Simulation summary

1. Hf2ZrTiSe8 in P-3m1, -1.2% biaxial strain in the (0001) plane: DFT (LDA) calculated electronic band gap 0.00 eV
2. Ti2NiSi6 in Immm: DFT (LDA) calculated electronic band gap 0.00 eV
3. SiO$_2$ in Ima2, (001) plane strained biaxially by +1.6%, remaining dimensions unchanged: HSE06@PBE calculated electronic band gap 7.39 eV; vs lab value: unstrained SiO2 (amorphous): band gap 8.8 eV (photoconductivity threshold taken as the gap)
4. In$_8$Te$_3$Se$_3$S$_2$ in P3m1, uniaxially strained by +1.2% along [1$\bar{1}$00]: HSE06@PBE calculated electronic band gap 0.34 eV
5. BaS3 in P-421m: HSE06@PBE calculated electronic band gap 2.40 eV; vs lab value: BaS3 (P-421m): band gap 2.51 eV (nanostructure, diffuse reflectance)
6. In$_3$AlAs$_4$ in P3m1: B3LYP calculated electronic band gap 1.19 eV
7. SrNb$_2$O$_6$ in P4/mmm, +1.5% (001) biaxial strain: DFT-PBEsol calculated electronic band gap 1.46 eV; vs lab value: unstrained SrNb2O6 (P21/c): band gap 4.18 eV (powder, UV-vis diffuse reflectance absorption edge)
8. Cd$_6$Te$_5$Se in P31m, +2.4% (0001) biaxial strain: DFT-PBEsol calculated electronic band gap 0.34 eV
9. YAlO$_3$ in I4/mcm: GW (G0W0 from PBE) calculated electronic band gap 5.52 eV
10. HgZn$_3$S$_2$Se$_2$ in Cm, uniaxially strained by +0.75% along [100]: HSE06@PBE calculated electronic band gap 1.37 eV
11. InGa$_3$Sb$_4$ in P3m1, -1.5% (0001) biaxial strain: DFT-PBE calculated electronic band gap 0.00 eV; vs lab value: unstrained Ga0.75In0.25Sb (alloy, F-43m): band gap 0.5 eV (polycrystal, 300 K, electrical and optical)
12. In$_5$GaSb$_6$ in Pm, uniaxially strained by -1.2% along [010]: DFT-PBEsol calculated electronic band gap 0.00 eV
13. GeCO$_4$ in C2, lattice fixed to that of SiCO$_4$: HSE06@PBE calculated electronic band gap 6.04 eV
14. Al$_2$PSb in R3m, -1% (0001) biaxial strain: DFT-PBE calculated electronic band gap 0.42 eV
15. Pb$_3$HfSn$_2$O$_9$ in Cmmm: mBJ calculated electronic band gap 3.77 eV
16. Sc$_3$Y$_2$N$_5$ in Immm: DFT-r2SCAN calculated electronic band gap 0.42 eV
17. hexagonal WNbTe₄ in P6̄m2, -1% biaxial strain in the (0001) plane: DFT-PBEsol calculated electronic band gap 0.00 eV
18. Ti2AgIn in P4mm: r2SCAN+rVV10 calculated electronic band gap 0.00 eV
19. 6H-ZnS, -1.6% (0001) biaxial strain: HSE06@PBE calculated electronic band gap 3.45 eV; vs lab value: unstrained ZnS (6H, P63mc): band gap 3.84 eV
20. Ge$_2$As$_2$Te$_5$ in P$\bar{3}$m1: HSE06@PBE calculated electronic band gap 0.51 eV
21. TaW$_3$S$_4$Se$_4$ in P3m1, uniaxially strained by -1.5% along [1$\bar{1}$00]: DFT-PBEsol calculated electronic band gap 0.00 eV
22. CdSnO$_3$ in C2/m: PBE0@PBE calculated electronic band gap 2.92 eV; vs lab value: CdSnO3 (Pnma): band gap 3.0 eV (powder)
23. Sc3V3Tl2C2 in P-4m2, +0.5% biaxial strain in the (110) plane: DFT (LDA) calculated electronic band gap 0.00 eV
24. Ruddlesden–Popper Li$_2$SrNb$_2$O$_7$ in Cmcm, uniaxially strained by -1.5% along [010]: HSE06@PBE calculated electronic band gap 3.75 eV